DFT results

DFT-r2SCAN gives As2PPd2Sb (P2/c, monoclinic) a shear modulus of 39 GPa and a Young's modulus of 102 GPa.
DFT-r2SCAN predicts that K8Zr18N27 (P-3m1) has a shear modulus of 72 GPa and a Young's modulus of 183 GPa.
DFT-r2SCAN gives Au3BaLa (Cmcm, orthorhombic) a shear modulus of 20 GPa and a Young's modulus of 53 GPa.
DFT-r2SCAN gives L12 Cu3Al (Pm-3m) a shear modulus of 49 GPa and a Young's modulus of 132 GPa. Measurements on Cu3Al (bcc, Im-3m) find a Young's modulus of 81.4 GPa (polycrystal, 873 K).
DFT-r2SCAN gives ordered NiGe0.125Si0.875 (P-1, triclinic) a shear modulus of 89 GPa and a Young's modulus of 228 GPa.
DFT-r2SCAN predicts that Cu12IrMg8Rh3 (R-3m, rhombohedral) has a shear modulus of 49 GPa and a Young's modulus of 129 GPa.
DFT-PBEsol predicts that CsRaBiTeO6 (R-3m) has a shear modulus of 63 GPa and a Young's modulus of 160 GPa.
DFT-r2SCAN predicts that CsTa14Si14N35 (P-6) has a shear modulus of 47 GPa and a Young's modulus of 120 GPa.
DFT-r2SCAN gives RbGaPo2 (I4/mcm) a shear modulus of 10 GPa and a Young's modulus of 26 GPa.
r²SCAN+rVV10 predicts that Ca3Zn3Te2O12 (Ia-3d) has a shear modulus of 62 GPa and a Young's modulus of 160 GPa.
DFT-r2SCAN predicts that Cs2S21Sc18 (P-62m, hexagonal) has a shear modulus of 41 GPa and a Young's modulus of 102 GPa.
DFT-PBEsol gives Hf2Os2Pd2Ti (I4/mmm, tetragonal) a shear modulus of 88 GPa and a Young's modulus of 233 GPa.
DFT-r2SCAN predicts that Ti4Ta2Sn3C4 (R3m) has a shear modulus of 106 GPa and a Young's modulus of 260 GPa.
DFT-r2SCAN gives GeLiO4Sc (P4_122, tetragonal) a shear modulus of 77 GPa and a Young's modulus of 195 GPa.
r²SCAN+rVV10 predicts that BiLa2O7Ta (Cmcm, orthorhombic) has a shear modulus of 67 GPa and a Young's modulus of 176 GPa.
r²SCAN+rVV10 predicts that double perovskite Ba2BiO6Y (Fm-3m, cubic) has a shear modulus of 78 GPa and a Young's modulus of 196 GPa.
DFT-r2SCAN predicts that LaO6TaTi (P-31m, trigonal) has a shear modulus of 50 GPa and a Young's modulus of 132 GPa.
r²SCAN+rVV10 predicts that La3PbS8Sb4Se4 (P1, triclinic) has a shear modulus of 24 GPa and a Young's modulus of 63 GPa.
DFT-PBEsol predicts that Zr3N4 (zirconium(IV) nitride) (P2_1/m, monoclinic) has a shear modulus of 110 GPa and a Young's modulus of 284 GPa. In experiments on Zr3N4 (Pnma), the Young's modulus is 171.5 GPa (film, mean of five paired hardness and modulus readings).
DFT-r2SCAN gives Cu3Ir8Li4Sb4Sc3Sn6Zr7 (Cm, monoclinic) a shear modulus of 67 GPa and a Young's modulus of 173 GPa.
DFT-r2SCAN predicts that Rh2ZnGe (Fm-3m) has a shear modulus of 67 GPa and a Young's modulus of 181 GPa.
r²SCAN+rVV10 predicts that HgTe (mercuric telluride) (Pa-3, cubic) has a shear modulus of 15 GPa and a Young's modulus of 40 GPa. Measurements on HgTe (F-43m) find a shear modulus of 14.7 GPa and a Young's modulus of 39.4 GPa (290 K, Hill average from single-crystal stiffnesses).
DFT-r2SCAN gives AlBeMnMo2Nb2Si (Ima2, orthorhombic) a shear modulus of 127 GPa and a Young's modulus of 311 GPa.
r²SCAN+rVV10 predicts that Cs2F4Sr (I4/mmm, tetragonal) has a shear modulus of 14 GPa and a Young's modulus of 38 GPa.